Simulation summary

Calculations on triclinic ZnGaAlSe3Te [P1, #1] with GGA-PBEsol yield a formation energy of -0.61 eV per atom.
With HISS, we obtain for cubic AuZn3 [Pm-3m, #221] a volume of 15.1 Å³ per atom. As measured, AuZn3 (Pm-3n) has a volume of 15.43 Å³/atom (diffraction).
With GGA-PBEsol, we obtain for cubic ZrFe4Au [F-43m, #216] a volume of 13.2 Å³ per atom.
Calculations on VNb [Fd-3m] with DFT-LDA yield a bulk modulus of 198 GPa. As measured, VNb (alloy, Im-3m) has a bulk modulus of 153.8 GPa (from elastic constants measured by in-situ neutron diffraction).
Calculations on rhombohedral zirconium disulfide [R-3m, #166] (biaxial ε∥ = -0.5%, (0001) plane) with HSE06+D3(BJ) (remark: without LO-TO splitting) yield a highest zone-center phonon frequency of 376 cm⁻¹. Measurements on unstrained ZrS2 (P-3m1) find a highest zone-centre phonon of 335 cm⁻¹ (Raman at room temperature).
With SevenNet-l3i5 (machine-learned potential), we obtain for rhombohedral Lu2OSeF2 [R-3m, #166] (biaxial ε∥ = -1%, (11-20) plane) a volume of 14.7 Å³ per atom.
With GGA-PBEsol, we obtain for GaN [R3m] a lowest optical phonon at the zone centre (negative if imaginary) of 87.02 cm⁻¹, a mean electronic relative permittivity of 5.977, a long-wavelength refractive index (mean over directions) of 2.445 and a birefringence (extraordinary less ordinary index) of 0.016. When GaN (wurtzite, P63mc) is measured, the electronic permittivity is 5.35 (high-frequency) and the refractive index is 2.3 (at 1550 nm).
Calculations on cubic IrPdCuAl [F-43m, #216] with DFT-LDA yield a density of states within about 0.2 eV of the Fermi level of 0.360 states/eV per atom and a mean Fermi velocity of 5.626 10⁵ m/s.
With SCAN, we obtain for cubic PdRhIn2 [Fm-3m, #225] a density of states within about 0.2 eV of the Fermi level of 0.505 states/eV per atom and a mean Fermi velocity of 6.932 10⁵ m/s.
Calculations on Ca2AgCuAs2 [P-6m2] with r2SCAN0 yield a computed smallest direct gap of 1.613 eV.
Calculations on monoclinic Ti2V3C4 [C2/m, #12] (external pressure of 8 GPa) with PET-OMAD-S (machine-learned potential) yield a lowest optical phonon at the zone centre (negative if imaginary) of 212.0 cm⁻¹.
Calculations on orthorhombic CaPbHf2O6 [Imm2, #44] (biaxial ε∥ = +1%, (100) plane) with r²SCAN yield a lattice constant a of 5.741 Å, a lattice constant b of 8.136 Å, a lattice constant c of 5.806 Å, a density of 8.575 g/cm³, a mean distance to the nearest neighbour of 2.164 Å and a shortest distance from Pb to its first shell of neighbours of 2.546 Å.
With r2SCAN+SOC, we obtain for PdCu4Sb [F-43m] (+3.38% shear strain between [001] and [110]) a computed band gap of 0.00 eV.
Calculations on trigonal Sc2S [P-3m1, #164] with GGA-PBEsol yield a resistivity times mean free path, ρλ (in the basal plane) of 20.51 10⁻¹⁶ Ω m² and a resistivity times mean free path, ρλ (along c) of 19.25 10⁻¹⁶ Ω m².
Calculations on rhombohedral In2BiSe [R-3m, #166] with PBEsol+SOC (remark: doubtful: it includes the strain energy of another functional's geometry) yield a formation energy of -0.17 eV per atom.
Calculations on K2SCl6 [Fm-3m] with AK13 yield a hole mass (harmonic mean over directions) of 2.722 m_e.
With PET-MAD-S 1.6 (machine-learned potential), we obtain for rhombohedral ScTlS2 [R-3m, #166] an elastic constant C44 of 28.09 GPa, a Poisson's ratio (Hill average) of 0.230, a longitudinal speed of sound in a polycrystal of 3.910 km/s, a transverse speed of sound in a polycrystal of 2.315 km/s and an elastic Debye temperature of 266.8 K.
Calculations on tetragonal ZnIn2SnN4 [I-4, #82] with GGA-PBEsol (remark: without LO-TO splitting) yield a highest zone-center phonon frequency of 606 cm⁻¹.
Calculations on tetragonal strontium digallide [I41/amd, #141] with GGA-PBEsol yield a density of states within about 0.2 eV of the Fermi level of 0.606 states/eV per atom, a Drude plasma energy (mean over directions) of 4.057 eV, a Drude plasma energy (in the basal plane) of 4.319 eV, a Drude plasma energy (along c) of 3.474 eV, a resistivity times mean free path, ρλ (mean over directions) of 14.97 10⁻¹⁶ Ω m² and a resistivity times mean free path, ρλ (in the basal plane) of 12.50 10⁻¹⁶ Ω m².
With rVV10+SOC, we obtain for Cd2Fe3Si [R-3m] a computed band gap of 0.00 eV.
With DFT-LDA, we obtain for CaPdGa2Ge [I4mm] a formation energy of -0.66 eV per atom.
With HISS, we obtain for tetragonal Ti3W2Al [P4/mmm, #123] a density of states within about 0.2 eV of the Fermi level of 0.617 states/eV per atom.
With HSE, we obtain for ZnY2ScC [P4/mmm] (remark: without LO-TO splitting) a highest zone-center phonon frequency of 472 cm⁻¹.
Calculations on orthorhombic W2Cr3Mo [Amm2, #38] with MS1 yield a volume of 13.6 Å³ per atom.
Calculations on tetragonal Fe7NiN2 [I4/mmm, #139] with GGA-PBEsol (remark: doubtful: two programs disagree under PBEsol) yield a volume of 10.2 Å³ per atom.
Calculations on tetragonal YLuCuO2 [I4mm, #107] with r²SCAN yield a density of 7.032 g/cm³, a mean distance to the nearest neighbour of 2.399 Å, a lattice constant a of 3.823 Å, a lattice constant c of 11.62 Å and a mean distance from the Cu site to its 22 nearest neighbours of 3.507 Å.
Calculations on orthorhombic Ba4Li3AgSb4 [Imm2, #44] with DFT-LDA yield a computed smallest direct gap of 0.740 eV.
Calculations on monoclinic Sc2In3GaN6 [C2/m, #12] with GGA-PBEsol yield a hole mass (harmonic mean over directions) of 0.577 m_e, a shear modulus (Hill average) of 109.0 GPa, a Young's modulus (Hill average) of 275.5 GPa, a Poisson's ratio (Hill average) of 0.263 and a longitudinal speed of sound in a polycrystal of 6.952 km/s.
Calculations on tetragonal SrAgZn [P4/nmm, #129] with GGA-PBEsol yield a lowest optical phonon at the zone centre (negative if imaginary) of 56.00 cm⁻¹.
With vdW-DF-cx, we obtain for rhombohedral B3AlAsSb3 [R3m, #160] a density of states within about 0.2 eV of the Fermi level of 0.166 states/eV per atom.
With SevenNet-l3i5 (machine-learned potential), we obtain for LiAuTe2 [P3m1] a formation energy of -0.22 eV per atom.
Calculations on monoclinic SrCd2C3N6 [C2/m, #12] with GGA-PBEsol yield a hole mass (harmonic mean over directions) of 1.194 m_e, a shear modulus (Hill average) of 20.67 GPa, a Young's modulus (Hill average) of 57.28 GPa, a highest zone-centre vibration of the computed cell of 2051 cm⁻¹, an energy of mixing from CdCN2 and SrCN2 in the R-3m structure of 3.212 meV/atom and a Poisson's ratio (Hill average) of 0.386.